DFT results

With HSE06@PBE, we obtain for the (100) surface of Cd2HgSSe2 in Imm2 (4.3 Å film) a calculated E_gap of 2.39 eV.

With MACE-MPA-0 (machine-learned potential), we obtain for a neutral vacant Ca site in TaCaO3 in Pm-3m (40 atoms per supercell, pure elements as reference) a formation energy of 0.23 eV.

With HSE, we obtain for a neutral F vacancy in AgHF2 in R-3m (52-atom cell) a total spin moment ms of the cell of 1 Bohr magnetons and a largest on-site spin moment of 0.132 Bohr magnetons.

Experimentally, Mn3Ge (phase not stated) has a band gap of 0 eV (a metal, no gap). Calculations on Mn3Ge in Pm-3m with GGA-PBEsol yield a calculated E_gap of 0.00 eV.

As measured, bulk Co (A1, Fm-3m) has a band gap of 0 eV (metallic, no gap). With WC, we obtain for the (111) surface of Co in Fm-3m (4.0 Å film) a calculated E_gap of 0.00 eV.

Calculations on a two-dimensional structure of GaInS2 in R3m (4-layer stack) with HSE06@PBE yield a calculated E_gap of 1.67 eV.

Calculations on zinc-blende GeC in F-43m with PBEsol+D3(BJ) yield a calculated largest energy gap near the Fermi level of 1.532 eV and a calculated E_LUMO − E_HOMO of 1.532 eV.

With PBE+D3, we obtain for a neutral Si-on-Sn antisite (site 2 of 2) in Sn2GeSiO8 in Cmm2 (24-atom cell, from the pure elements) (remark: doubtful: it includes the strain energy of another functional's geometry) a formation energy of -2.28 eV.

With GGA-PBE, we obtain for P incorporated on the N sublattice (next to 1 Mo and 3 W) in MoWN2 in P3m1 (sublattice concentration 1/18) a DOS within ~0.4 eV of EF of 0.641 states/eV per atom.

With GGA-PBEsol, we obtain for the (1 0 0) facet of MoWSi4 in C2/m (7.8 Å thick film) an E_vac − EF of 4.48 eV.

Calculations on TiW2 in Cmmm with PET-OMAD-S (machine-learned potential) yield a formation energy of -0.04 eV per atom.

With RPBE+D3, we obtain for the (11-20) facet of BeK4PAs in R3m (5.7 Å thick film) (remark: doubtful: it includes the strain energy of another functional's geometry) a surface energy per unit area of 0.35 J/m^2.

In the lab, SiO2 (amorphous) shows an electron affinity of 0.9 eV (300 K, approximate). Calculations on the (0 0 1) facet of rutile-type SiO2 (5.4 Å thick film) with GGA-PBE yield a conduction band minimum below the vacuum level of 3.66 eV.

With GGA-PBEsol, we obtain for a neutral vacant In site in InNa3 in I4/mmm (calculated in a cell of 32 atoms) a DOS within ~0.4 eV of EF of 0.500 states/eV per atom.

As measured, HGaO2 (Pnma) has a formation enthalpy of -705.1 kJ/mol (powder, from solubility measurements and heat-capacity entropy). Calculations on α-HGaO2 with GGA-PBE (remark: doubtful: it includes the strain energy of another functional's geometry) yield a formation energy of -1.52 eV per atom.

In experiments on GeSe (orthorhombic layered, Pnma), the ionisation energy is 5.48 eV (XPS). Calculations on a two-dimensional structure of orthorhombic GeSe (4-layer stack) with LDA yield a VBM depth below vacuum of 4.47 eV.

With mBJ, we obtain for neutral Mg on the Ti site in TiMg2SiO6 in R3 (calculated in a cell of 40 atoms) a total spin moment ms of the cell of 2 Bohr magnetons and a largest on-site spin moment of 0.443 Bohr magnetons.

With r2SCAN+rVV10, we obtain for a two-dimensional structure of CuSe in Pmmn (1 monolayer) a DOS within ~0.2 eV of EF of 0.370 states/eV per atom.

With r²SCAN, we obtain for N substituting for O (next to 3 Mg and 2 Zn) in MgZnO2 in P-6m2 (25% N) (remark: doubtful) a largest on-site spin moment of 0.424 Bohr magnetons.

With GGA-PBE, we obtain for a neutral O vacancy (site 4 of 4) in Ge3SiO8 in C2 (24-atom cell, from the pure elements) a formation energy of 2.96 eV.

Calculations on the (11-20) facet of MoTiN2 in P-6m2 (8.6 Å thick film) with GGA-PBEsol yield a mean nearest-neighbour (NN) spacing of 2.041 Å, a slab thickness between the outermost nuclei of 7.181 Å and a minimum distance between any two atoms of 1.934 Å.

As measured, InAs (F-43m) has a surface energy of 0.43 J/m² (single crystal, (110) face, indentation). With PET-OMAD-S+D3(BJ) (machine-learned potential), we obtain for the (11-20) facet of wurtzite InAs in P63mc (8.7 Å thick film) a surface energy per unit area of 0.72 J/m^2.

Calculations on the (010) surface of Ta3Nb in Cmmm (9.4 Å film) with GGA-PBE yield a DOS within ~0.2 eV of EF of 1.383 states/eV per atom.

With GGA-PBE, we obtain for S incorporated on the P sublattice in WP in I41md (sublattice concentration 1/18) a DOS within ~0.4 eV of EF of 0.508 states/eV per atom.